According to r²SCAN, a (02$\bar{2}$1) slab of Hf$_8$N (P$\bar{3}$m1, #164) has a vacuum work function of 3.87 eV. At the r²SCAN level, a (001) slab of V$_2$P (Pnma, #62) shows an E$_{surf}$ of 2.32 J m-2. At the r²SCAN level, Nd$_4$Si$_2$O$_7$Se$_3$ (I4$_1$/amd, #141) (face: (0 0 1)) shows an average surface energy γ$_{avg}$ of the Wulff particle of 0.88 J m-2, a largest {hkl} Wulff area fraction of 75 %, an equilibrium morphology flatness of 1.43, an equilibrium crystal shape (ECS) elongation of 1, a Wadell sphericity of the Wulff polyhedron of 0.89 and a formation energy of a 5 nm nanoparticle of -2.966 eV per atom. At the r²SCAN level, ZrNiPd2 (R3m) shows a magnetization M of 0.00 μB per atom. According to r²SCAN, In$_5$Au$_{14}$Ca$_2$ (R3, #146) has a formation enthalpy of -0.32 eV per atom. At the r²SCAN level, Mg$_8$Sc$_{24}$B$_{32}$F$_3$ (P3m1, #156) shows a formation enthalpy of -0.88 eV per atom. According to r2SCAN+rVV10, Mg2CdZnTe4 (P-42m) has an average volume per atom of 32.3 Å^3/atom. According to r2SCAN+U, NaCa5Cr4Si5O20(AsO4) (I-4c2) has a maximum on-site magnetic moment of 2.43 μB, a volume magnetization μ$_{0M}$ of 0.00 T and a ferromagnetic stabilization energy relative to the lowest competing magnetic order of -1 meV per magnetic atom. At the an optimally tuned hybrid (PBE-based, with a spin-orbit correction) level, Mg3SiTe (R-3m) shows a min. direct gap minus E$_g$ (optimally tuned hybrid DFT) of 0.84 eV. At the r2SCAN+rVV10 level, a (331) slab of ZnPo (F$\bar{4}$3m, #216) (remark: may be polar) shows an E$_{surf}$ of 0.48 J m-2. According to r²SCAN, a (100) slab of GaScO$_3$ (C2/m, #12) has an E$_{surf}$ of 0.68 J m-2. According to r²SCAN, a (011) slab of AgCaBaIO$_6$ (Pc, #7) (remark: may be polar) has an E$_{surf}$ of 0.70 J m-2. At the HSE06 level, Ga9Al7O24 (Pm) shows a calculated E$_{gap}$ of 5.00 eV. At the r²SCAN level, GaCo$_3$Ta$_3$Sb$_2$ (Imm2, #44) shows a bulk modulus of 185 GPa. Measurements on Ta (P42/mnm) find a density of 16.326 g/cm³ (β). Measurements on Ta (Im-3m) find a cohesive energy of 186.8 kcal/mol (298 K). According to r²SCAN, tetragonal Ta (P4$_2$/mnm, #136) has a volumetric mass density of 16.30 g/cm^3, an E$_{hull}$ (compound itself excluded from the hull) of -10 meV per atom, a cohesive energy of 7.97 eV per atom and a DOS(E$_F$) of 0.69 per eV per atom. Experiment gives CuZn2GaS4 (I-42m) a volume of 19.03 Å³/atom (299 K, diffraction). According to HSE06, CuZn2GaS4 (I-42m) has an average volume per atom of 19.5 Å^3/atom. At the r²SCAN level, Ti9Pt2C8 (R-3m) shows an average volume per atom of 11.1 Å^3/atom. At the r2SCAN+rVV10 level, MoWTaKSe$_6$ (P$\bar{6}$, #174) (non-spin-polarized) shows an average volume per atom of 25.1 Å^3/atom. At the r²SCAN level, Ta$_2$Ti$_2$C$_2$Sb (P6$_3$/mmc, #194) shows an average volume per atom of 14.3 Å^3/atom. According to HSE06, YLaN$_2$ (P4/nmm, #129) has a calculated direct gap E$_g$^dir of 1.06 eV and a calculated band gap with SOC of 0.58 eV. According to r2SCAN+rVV10, SiBCP (Pmm2, #25) has a formation enthalpy of -0.36 eV per atom. According to r²SCAN, a (001) slab of Hf$_6$Y$_5$La$_2$N$_{15}$ (C2/m, #12) has an E$_{surf}$ of 1.69 J m-2. According to r²SCAN, Co$_4$Fe$_5$Si (Cmmm, #65) has a maximum on-site magnetic moment of 3.00 μB, a volume magnetization μ$_{0M}$ of 2.14 T, a modulus of the electron spin polarization P(E$_F$) of 1 % and a ferromagnetic stabilization energy relative to the lowest competing magnetic order of 194 meV per magnetic atom. At the r²SCAN level, a (0001) slab of PtRe$_2$C (P6$_3$/mmc, #194) shows an E$_{surf}$ of 2.01 J m-2. According to r2SCAN, from the Fermi surface, Co$_4$Fe$_3$Cr (R$\bar{3}$m, #166) has a mean plasma frequency of 1.70 eV. At the r2SCAN+U level, VPbO$_4$ (C2/c, #15) shows a volumetric mass density of 5.67 g/cm^3 and an E$_{hull}$ (compound itself excluded from the hull) of 25 meV per atom. At the r²SCAN level, GaPdLa$_3$ (Cmmm, #65) shows a rigidity modulus of 10 GPa and a tensile modulus of 29 GPa. Measurements on CuO (tenorite, C2/c) find a formation enthalpy of -157.3 kJ/mol, or -0.8152 eV/atom (298 K). According to r2SCAN+U+rVV10, CuO (P4$_2$/mmc, #131) has a formation enthalpy of -0.81 eV per atom. According to r²SCAN, Mg2CdTeSe2 (Imm2) has a magnetization M of 0.00 μB per atom. According to HSE06, ZrMgKF$_7$ (P2$_1$/c, #14) has a calculated direct gap E$_g$^dir of 8.43 eV. According to r²SCAN, Sc$_2$O$_3$ (R$\bar{3}$m, #166) has a magnetization M of 0.00 μB per atom. At the PBEsol level, beta-La shows an average surface energy γ$_{avg}$ of the Wulff particle of 0.82 J m-2, a largest {hkl} Wulff area fraction of 39 %, an equilibrium morphology flatness of 1, an equilibrium crystal shape (ECS) elongation of 1, a Wadell sphericity of the Wulff polyhedron of 0.95 and a formation energy of a 5 nm nanoparticle of 0.218 eV per atom.